DFT results

monoclinic Mg6 Se1 Te5 in #12 by DD-RSH-CAM → calculated smallest direct gap 1.180 eV
trigonal Co1 H6 Na1 Zn1 in #149 by TASK → calculated smallest direct gap 2.417 eV
Ca2AsI in P3m1, +1.12% shear strain between [0001] and [1-100] by LDA → calculated smallest direct gap 2.112 eV
C4H5NO4S in P-1, +3% biaxial strain in the (001) plane by rVV10 → calculated smallest direct gap 3.553 eV
tetragonal strontium dioxide (SrO₂) in #139, +2% uniaxial deformation along [100], cell otherwise fixed by HSE06 → calculated smallest direct gap 4.511 eV, energy relative to the unstrained cell 3.020 meV/atom, uniaxial stress, positive in tension 3.365 GPa
orthorhombic Ga1 N6 Sc2 Y3 in #25 by HSE06 → calculated smallest direct gap 1.366 eV
Li4H16Sb3PC4O12 in P1 by HISS → calculated smallest direct gap 6.030 eV
tetragonal Cu2 S4 Si1 Sr1 in #112, under 6 GPa by mBEEF → calculated smallest direct gap 1.464 eV [measured: Cu2 S4 Si1 Sr1 (P31) at ambient pressure: smallest direct gap 3.4 eV (powder, diffuse reflectance)]
Ga2BPAs2 in Imm2 by HSE06 → calculated smallest direct gap 1.365 eV
rock-salt gallium(III) nitride in #225 by HSEsol+SOC → calculated smallest direct gap 4.491 eV, shear modulus (Hill average) 175.3 GPa, Young's modulus (Hill average) 430.9 GPa, elastic constant C11 408.2 GPa, elastic constant C12 193.8 GPa, elastic constant C44 243.7 GPa [measured: GaN (2H, P63mc): band gap 3.44 eV (direct); GaN (P63mc): Young's modulus 295 GPa (nanoindentation); GaN (wurtzite, P63mc): shear modulus 121 GPa (single crystal, indentation)]
monoclinic F5 H2 N1 Te1 in #4, under 1.5 GPa by rev-vdW-DF2 → calculated smallest direct gap 2.448 eV
monoclinic Nb2 S10 Sn3 in #12 by EV93 (remark: doubtful: the gap is so narrow that the bands may be crossed or inverted) → calculated smallest direct gap 0.279 eV
monoclinic CH₇N₇O₄ in #7, under 4.5 GPa by DD-r2SCANH → calculated smallest direct gap 5.125 eV
cubic indium pyrosilicate (In₂Si₂O₇) in #227, (001)-plane biaxial strain: +2%, cell clamped out of plane by GAM → calculated smallest direct gap 2.050 eV
RbReO4 in I41/a by HSE06 → calculated smallest direct gap 5.820 eV
orthorhombic Al4 O4 Si1 in #36 by LDA → calculated smallest direct gap 2.630 eV
monoclinic Nb2 Pt2 S7 Te1 in #6 by HSEsol → calculated smallest direct gap 0.845 eV
NaBa2Fe2N3 in C2/c by PBEsol (remark: doubtful: the gap is so narrow that the bands may be crossed or inverted) → calculated smallest direct gap 0.175 eV
Ga6Al2Se5S3 in P3m1, at 3 GPa by HSE06+D3 → calculated smallest direct gap 2.432 eV
C2As2F12N2Te4 in P21/c, at 1 GPa by LDA → calculated smallest direct gap 1.571 eV
Hf3TiO8 in P-4m2 by HSE06 → calculated smallest direct gap 3.811 eV
monoclinic S2 Se1 Te1 Zn4 in #6, ε_biax = -2.4% in the (001) plane by evGW0@r2SCAN → calculated smallest direct gap 1.981 eV
monoclinic La1 Nb1 O6 Pb2 in #12 by HSE06 → calculated smallest direct gap 3.271 eV
Ga2STe2 in C2/m, +1.2% shear strain between [001] and [010] by HSE06+D3(BJ) → calculated smallest direct gap 1.646 eV